[PBEsol] monoclinic ordered Ta0.5Nb0.5C (space group No. 10), neutral V_{C} defect (site 3 of 4), 24-atom cell, from the pure elements: defect formation energy = 0.43 eV
[PBEsol] portlandite CaH2O2, neutral Li_{i} defect, 70-atom cell, from the pure elements: defect formation energy = 0.86 eV
[PBEsol] orthorhombic BaScAuS3 (space group No. 63), (110) facet, 11.3 Å film: VBM depth below vacuum = 5.09 eV
[TASK] Ta3Ru (space group Fm-3m), (110) surface, 9.0 Å film: calculated energy gap = 0.00 eV
[r2SCAN+D3(BJ)-ATM] tetragonal Cs2RbNbOF5 (space group No. 107): volume = 20.6 Å³ per atom
[HSEsol] monoclinic La2MoO6 (space group No. 14), neutral Mo_{La} defect, 36-atom cell: calculated maximum gap around the Fermi energy = 1.799 eV, calculated HOMO-LUMO gap = 1.605 eV, total magnetization of the cell = 3 μ_B, maximum site-projected spin moment = 1.831 μ_B [expt.: undoped La2MoO6 (I-42m): band gap = 3.65 eV (powder, absorption edge from reflection spectrum)]
[r2SCAN] monoclinic NaCu2H2Se2O10 (space group No. 12), neutral V_{H} defect, 34-atom cell: average outward displacement of the defect's nearest neighbors = 0.069 Å, max. displacement of host atoms = 0.126 Å
[HSE12s] tetragonal ScPd2Ni (space group No. 123), Cu_{Ni} defect, 12.5% Cu (remark: doubtful): total magnetization of the cell = 2.958 μ_B
[PBEsol] In4Al4As5PSb2 (space group P1): bulk modulus K = 60 GPa
[vdW-DF2] cubic HfMn4Al (space group No. 216): density of electronic states g(E) within roughly 0.4 eV on either side of the Fermi level = 1.175 states/eV per atom, spin polarisation near the Fermi level = 28.83 %, maximum site-projected spin moment = 0.537 μ_B
[PBEsol] tetragonal Nb5Ir4Rh (space group No. 123), (101) facet, 5.6 Å film: surface formation energy = 3.03 J m⁻²
[r2SCAN] tetragonal HfPt2Ni (space group No. 123), Fe_{Hf} defect, 1 in 8: lattice constant a = 3.923 Å, lattice parameter c = 3.857 Å, mean distance between the dopant and its 12 nearest neighbours = 2.727 Å, per-atom volume change ΔV/V0 = -1.240 %
[r2SCAN+rVV10] tetragonal Hf4NiAl (space group No. 124), neutral Ni_{Al} defect, 24-atom cell, from the pure elements: defect formation energy = 0.43 eV
[LDA] HfTiSe2Te2 (space group Cm), sheet, 1 layer (remark: doubtful: it includes the strain energy of another functional's geometry): heat of formation = -0.91 eV atom⁻¹
[PBEsol] tetragonal ZrAg2 (space group No. 139), (100) facet, 8.8 Å film: surface formation energy = 1.81 J m⁻²
[PBEsol] tetragonal ZrNi2Si2 (space group No. 139), Ag_{Ni} defect, 1 in 10: density of electronic states g(E) within roughly 0.4 eV on either side of the Fermi level = 0.558 states/eV per atom
[r2SCAN+SOC] rhombohedral MgSc2Au4In (space group No. 166), (11-20) facet, 7.0 Å film: calculated energy gap = 0.00 eV
[r2SCAN+SOC] trigonal YGa3Al2 (space group No. 164), (10-10) facet, 3.9 Å film (remark: doubtful): density of electronic states g(E) within roughly 0.2 eV on either side of the Fermi level = 0.349 states/eV per atom
[SevenNet-0 (machine-learned potential)] tetragonal Ta3Mo5 (space group No. 107), vanadium substitutional on tantalum (next to 8 Mo and 6 Ta), 1 in 12: energy of substitution = 0.40 eV
[TM] hexagonal Sc2TiB6 (space group No. 191), (10-10) facet, 13.9 Å film: density of electronic states g(E) within roughly 0.2 eV on either side of the Fermi level = 0.315 states/eV per atom
[LDA] NiAgCu2Al6 (space group P3m1), Au substituting for Ni, 1 in 4 (remark: doubtful: it includes the strain energy of another functional's geometry): energy of substitution = 1.10 eV
[HISS] cubic Ta3In (space group No. 223), Cd_{In} defect, 1 in 8: density of electronic states g(E) within roughly 0.4 eV on either side of the Fermi level = 0.908 states/eV per atom
[HSE06] orthorhombic BaSrCa2Sn2 (space group No. 31): BaCaSn–SrCaSn mixing energy (Pnma endmembers as reference) = 3.302 meV atom⁻¹
[GAM] orthorhombic Sc2LiAlGa (space group No. 26) (remark: doubtful: it relaxed to a cell whose proportions differ from the given one's by over 8%): volume = 19.1 Å³ per atom
[HSE06] orthorhombic ordered PbS0.75Te0.25 (space group No. 65), As_{S} defect (site 2 of 2), 1 in 12: calculated maximum gap around the Fermi energy = 0.319 eV, calculated HOMO-LUMO gap = 0.000 eV
[MS1] monoclinic Al3PAs2 (space group No. 6), neutral V_{As} defect (site 3 of 4), 48-atom cell: total magnetization of the cell = 0.998 μ_B, maximum site-projected spin moment = 0.094 μ_B
[LDA] Li2HgSnTe4 (space group I-42m), Pb substituting for Sn, 1 in 4 (remark: doubtful: it includes the strain energy of another functional's geometry): energy of substitution = 0.59 eV
[HSE06] trigonal Fe6Co5Ni (space group No. 164), (10-10) facet, 10.3 Å film: density of electronic states g(E) within roughly 0.2 eV on either side of the Fermi level = 0.168 states/eV per atom, spin polarisation near the Fermi level = 31.33 %
[LDA] Cs3Au2Br (space group P4/mmm), (110) surface, 11.9 Å film: VBM depth below vacuum = 4.33 eV
[r2SCAN] ThPbBr6 (space group P-31c): average high-frequency dielectric constant = 3.951, orientationally averaged refractive index in the long-wavelength limit = 1.988, refractive index difference ne − no = 0.040
[r2SCAN] trigonal Hf3V2Se9Te (space group No. 156), Nb_{V} defect (next to 6 Se), 1 in 6 (remark: doubtful: it includes the strain energy of another functional's geometry): energy of substitution = -0.75 eV
[PBEsol] rhombohedral La4N2O (space group No. 166), (11-20) facet, 3.6 Å film: density of electronic states g(E) within roughly 0.2 eV on either side of the Fermi level = 1.266 states/eV per atom